SrRhAl₄Si₂ (space group P4/mmm) | r²SCAN | electrical resistivity at 300 K: 26.8 μΩ cm
Y₂RuMg (space group P4/mmm) | r²SCAN | electrical resistivity at 300 K: 20.6 μΩ cm
YRhPt (space group Imma) | r²SCAN | electrical resistivity at 300 K: 37.5 μΩ cm
PtAg₂Cu (space group Cmmm) | r²SCAN | electrical resistivity at 300 K: 3.8 μΩ cm
Mo₆RuAlC₄ (space group P-6m2), using the Ti₆RuAlC₄ cell parameters | GGA-PBEsol (remark: doubtful) | electrical resistivity at 300 K: 92.5 μΩ cm
Hf₂GaC (space group R3m) | r²SCAN | electrical resistivity at 300 K: 19.7 μΩ cm
SrCu₃Zn₂ (space group P6/mmm), using the SrRh₃Zn₂ cell parameters | r²SCAN | electrical resistivity at 300 K: 9.3 μΩ cm
Au2In3Ag (space group P-4m2) | r²SCAN | electrical resistivity at 300 K: 10.9 μΩ cm
Nb₄GaC₂P (space group P-6m2) | GGA-PBEsol | electrical resistivity at 300 K: 23.4 μΩ cm
PtNiSi (space group P3m1), uniaxially strained by +3.6% along [1-100], zero transverse strain | GGA-PBEsol | electrical resistivity at 300 K: 12.3 μΩ cm [experimental value: unstrained PtNiSi (P-62m): resistivity = 273 μΩ cm (polycrystal, 300 K, four-probe)]
MoSi2-type Ti₂Zn (space group I4/mmm) | GGA-PBEsol | electrical resistivity at 300 K: 48.8 μΩ cm
HfZr3Zn2 (space group P4mm), on the lattice of HfZr3Au2 | GGA-PBEsol | electrical resistivity at 300 K: 62.9 μΩ cm
LaRh2NiB (space group P4/mmm) | GGA-PBEsol | electrical resistivity at 300 K: 16.4 μΩ cm
TaPt (space group P4/mmm) | r²SCAN | electrical resistivity at 300 K: 10.0 μΩ cm
HfZrGa₂ (space group Amm2) | GGA-PBEsol | electrical resistivity at 300 K: 24.0 μΩ cm
PtPdCu₆ (space group P4/mmm) | GGA-PBEsol | electrical resistivity at 300 K: 3.2 μΩ cm
TiMoCu (space group P4/nmm) | r²SCAN | electrical resistivity at 300 K: 13.0 μΩ cm
TaPd₃ (space group I4/mmm), using the TaNi₃ cell parameters | r²SCAN | electrical resistivity at 300 K: 4.7 μΩ cm
V₃Mo₃Al₂C₄ (space group P3m1) | GGA-PBEsol | electrical resistivity at 300 K: 59.6 μΩ cm
RuPd (space group P4/nmm) | r²SCAN | electrical resistivity at 300 K: 9.7 μΩ cm
AlIr₂Sn₂ (space group P-3m1) | r²SCAN | electrical resistivity at 300 K: 12.6 μΩ cm
Ti₂WAu (space group Ama2) | GGA-PBEsol | electrical resistivity at 300 K: 71.6 μΩ cm
HfTiMoPd (space group F-43m), using the HfTiMoCu cell parameters | r²SCAN | electrical resistivity at 300 K: 10.8 μΩ cm
ZrAg5 (space group P-62m) | r²SCAN | electrical resistivity at 300 K: 23.1 μΩ cm